alpha-TiCu4
functional: DFT-PBEsol
atomic volume: 12.2 Å³ per atom

monoclinic In2Ga3P4As (space group Cm), uniaxial strain ∥ [100]: +1%
functional: DFT-r2SCAN
atomic volume: 22.9 Å³ per atom

orthorhombic ZrRuSi (space group Pnma), uniaxial strain ∥ [001]: +2.4%
functional: DFT-r2SCAN
atomic volume: 16.2 Å³ per atom
measured: unstrained ZrRuSi (P-62m): volume = 15.78 Å³/atom (diffraction)

MgZrNi4 (space group F-43m)
functional: EAM (force field)
atomic volume: 13.9 Å³ per atom

rhombohedral Fe5Co2Ni (space group R3m), +1.2% biaxial strain parallel to (0001)
functional: PET-OMat-S (machine-learned potential)
atomic volume: 11.6 Å³ per atom

tetragonal TiCoCu (space group I4mm), +0.8% biaxial strain parallel to (001)
functional: EAM (force field)
remark: doubtful: it relaxed to a cell whose proportions differ from the given one's by over 8%
atomic volume: 13.5 Å³ per atom

tetragonal HfZrSiO6 (space group I4mm)
functional: DFT-r2SCAN
atomic volume: 9.9 Å³ per atom

monoclinic TaCo2 (space group C2/m)
functional: PET-OMat-S (machine-learned potential)
atomic volume: 12.8 Å³ per atom
measured: TaCo2 (Fd-3m): volume = 12.59 Å³/atom (diffraction)

trigonal MoSn2S2Se4 (space group P3m1), at p = 3 GPa
functional: r²SCAN+rVV10
atomic volume: 21.7 Å³ per atom

tetragonal AgGaS2, +0.8% biaxial strain parallel to (110)
functional: PET-OMat-S (machine-learned potential)
atomic volume: 22.3 Å³ per atom
measured: unstrained AgGaS2 (I-42d): volume = 21.15 Å³/atom (diffraction)

rhombohedral Ge5SSe3Te (space group R3m), at p = 8 GPa
functional: DFT-r2SCAN
atomic volume: 20.4 Å³ per atom

HfPt2Se5Te (space group Cm)
functional: r²SCAN+rVV10
atomic volume: 24.4 Å³ per atom

orthorhombic ScCoGeC (space group Pmc21)
functional: DFT-r2SCAN
atomic volume: 14.2 Å³ per atom

tetragonal TiCoIrPt (space group P4222)
functional: DFT-PBEsol
atomic volume: 13.9 Å³ per atom

rhombohedral SnAu (space group R-3m)
functional: HSE12
remark: doubtful: it relaxed to a cell whose proportions differ from the given one's by over 8%
atomic volume: 22.2 Å³ per atom
measured: SnAu (P63/mmc): volume = 22.35 Å³/atom (diffraction)

Cd2Zn2STe3 (space group R3m)
functional: WC
atomic volume: 28.3 Å³ per atom